Within MACE-MPA-0 (machine-learned potential), SnTe2 (Pa-3) is found to have a volume of 36.9 Å³/atom. Within DFT (LDA), NaBiPI (#160) is found to have a volume of 28.0 Å³/atom. As measured, LaAlO3 (Pm-3m) has a volume of 11.08 Å³/atom (diffraction). cubic perovskite LaAlO₃ was studied in SevenNet-l3i5 (machine-learned potential), where its volume equals 11.1 Å³/atom. ordered W₀.₂₅Mo₀.₇₅N (#186) (at a pressure of 5 GPa) was studied in PET-OMAD-S (machine-learned potential), where its volume equals 9.7 Å³/atom. In the lab, ZnO (P63mc) shows a volume of 11.80 Å³/atom (diffraction). rock-salt ZnO (Fm-3m) was studied in DFT-PBE, where its volume equals 10.2 Å³/atom. Si₂GeC (#186) (biaxially strained by +4.5% in the (0001) plane) was studied in DFT-PBE, where its volume equals 16.8 Å³/atom. Within DFT-PBEsol, the Fe-Ni-Sn compound FeNiSn₂ (#191) (at a pressure of 6 GPa) is found to have a volume of 16.2 Å³/atom. Within DFT-PBE, indium gallium aluminum nitride (In₂GaAlN₄) (#156) (P3m1-ordered, unlike-pair fraction 30%) is found to have a volume of 13.6 Å³/atom. Within DFT-PBEsol, lanthanum yttrium oxide (LaYO₃) (#156) (biaxially strained by +2.4% in the (0001) plane) is found to have a volume of 14.9 Å³/atom. In experiments on unstrained Fe2SiO4 (Fd-3m), the volume is 9.98 Å³/atom (293 K, diffraction). γ-Fe₂SiO₄ (#227) (biaxially strained by +1.5% in the (001) plane) was studied in PET-OMat-S (machine-learned potential), where its volume equals 10.4 Å³/atom. When Ru (P63/mmc) is measured, the volume is 13.55 Å³/atom (diffraction). Within DFT (LDA), Ru (#225) is found to have a volume of 13.1 Å³/atom. Within PBE+U, cadmium vanadium fluoride (CdV₂F₁₂) (#122) is found to have a volume of 17.0 Å³/atom.